InGa₂Sb₃ (Imm2, no. 44) by GGA-PBE => lowest optical phonon at the zone centre (negative if imaginary) 44.46 cm⁻¹
KNi2Se2 (I4/mmm), neutral Ni vacancy, 25-atom cell, from the pure elements by r²SCAN => formation energy 0.12 eV
L12 PdPt₃ by GGA-PBE (remark: doubtful) => density of states within about 0.4 eV of the Fermi level 1.565 states/eV per atom, energy of mixing from Pd and Pt in the Fm-3m structure -19.88 meV/atom
(10-10)-oriented AgAl surface (P-3m1, no. 164), thickness t = 7.7 Å by GGA-PBE => mean distance to the nearest neighbour 2.700 Å, distance between the film's outermost nuclei 6.207 Å, shortest distance between two atoms 2.688 Å
Sn₃V₂O₈ (C2, no. 5), two-dimensional crystal, 2-layer by LDA+U => calculated smallest direct gap 2.261 eV
hexagonal Ti₃Sn by GGA-PBE => volume 18.0 Å³/atom
ZnSnN2 (Pca21) by PET-MAD-S 1.6 (machine-learned potential) => formation energy -0.06 eV/atom
ordered Mg₀.₅Cd₀.₅ZrNi₂In (Amm2, no. 38) by PET-OMat-S (machine-learned potential) => bulk modulus 101 GPa
Hg₂ZnTe₃ (P1, no. 1), substitutional Bi impurity at the Te site (Bi_{Te}) (site 3 of 6), substitution level 1/12 by GGA-PBE (remark: doubtful: it includes the strain energy of another functional's geometry) => substitution energy 1.33 eV
MgSiO₃ (C2/m, no. 12) by GGA-PBE => volume 10.4 Å³/atom [experimental value: MgSiO3 (Pbca): volume = 10.39 Å³/atom (diffraction)]
Zr2TiNiSi4 (Pm) by PET-OMat-S (machine-learned potential) => shear modulus (Hill average) 62.62 GPa, Young's modulus (Hill average) 162.2 GPa, Poisson's ratio (Hill average) 0.295
ordered Sb₂Se₀.₅Te₂.₅, neutral Te vacancy (V_{Te}) (site 1 of 3) in a sheet, supercell of 20 atoms by HSE06@PBE (remark: doubtful) => electron affinity 4.11 eV
SiGeAs₂O (P2₁, no. 4) by GGA-PBEsol => formation energy -0.54 eV/atom
ordered PbSe₀.₆₂₅S₀.₃₇₅, two-dimensional crystal by revTPSS (remark: doubtful: the cell and its end members may not have kept one structure) => energy of mixing from PbSe and PbS as such sheets 7.302 meV/atom
Cu₂Ni₃Sn₂ (C2/m, no. 12) by GGA-PBE => lattice constant a 11.54 Å, lattice constant b 4.066 Å, lattice constant c 4.960 Å, density 7.893 g/cm³, mean distance to the nearest neighbour 2.475 Å, β of the conventional cell 102.2 °
alpha-WB (I41/amd) by LDA => formation energy -0.43 eV/atom [experimental value: formation enthalpy = -66.1 kJ/mol (tetragonal, 298 K)]